Formula & Symmetry & System & measured & Method & Remark & Result \\
\hline
PtPdGeSi & Pm, No. 6 & superlattice, 1/1 stacking & - & vdW-DF-cx & doubtful: it includes the strain energy of another functional's geometry & enthalpy of formation -0.55 eV/atom \\
ReScCaSrO6 & F-43m, No. 216 & superlattice, 1/1 stacking & - & WC & - & DOS near E_F (about ±0.4 eV) 0.385 states/eV per atom \\
tetragonal rutile VO2 & - & - & a = 4.549 Å (tetragonal), density 4.65 g/cm³ (C4 (rutile type)) & DFT (PBEsol) & - & lattice parameter a 4.540 Å; unit-cell parameter c 2.807 Å; ρ_calc 4.762 g/cm^3; average nearest-neighbour interatomic distance 1.907 Å; average nearest-neighbor distance around V (CN = 6) 1.911 Å \\
WS2 & - & freestanding sheet, bilayer, parallel stacking, S over S & - & r2SCAN meta-GGA & - & conduction band minimum below the vacuum level 3.97 eV \\
SnHfPbBaO6 & P4/mmm, No. 123 & superlattice, 2/2 stacking & - & DFT (PBEsol) & - & electron effective mass 0.42 m₀ \\
NbTaTiHfN4 & P2/m, No. 10 & superlattice, 1/1 stacking & - & DFT (PBEsol) & - & average volume per atom 10.4 Å3/atom \\
Bi2Se2Te & - & freestanding sheet & - & DFT-LDA & doubtful: it includes the strain energy of another functional's geometry & enthalpy of formation -0.22 eV/atom \\
WMoS3Se & P3m1, No. 156 & superlattice, 1/1 stacking & - & SevenNet-l3i5+D3(BJ) (machine-learned potential) & - & average volume per atom 18.0 Å3/atom \\
AlGaAg2Se4 & I-4, No. 82 & - & - & PET-OMAD-S (machine-learned potential) & - & enthalpy of formation -0.49 eV/atom \\
InAl3P4 & Amm2 & - & - & GFN1-xTB (tight binding) & - & average volume per atom 22.7 Å3/atom \\
face-centered cubic Ru & - & - & Ru (P63/mmc): volume 13.57 Å³/atom (diffraction) & PET-OMAD-S (machine-learned potential) & - & average volume per atom 13.4 Å3/atom \\
Zn4Se2TeS & Pm & 1 + 1 superlattice & - & Stillinger-Weber (force field) & - & compression modulus 79 GPa \\